LaScO3 (P3m1)
functional: GGA-PBE
cell volume per atom: 14.2 A^3/atom
experiment: LaScO3 (Pnma): volume 13.31 Å³/atom (diffraction)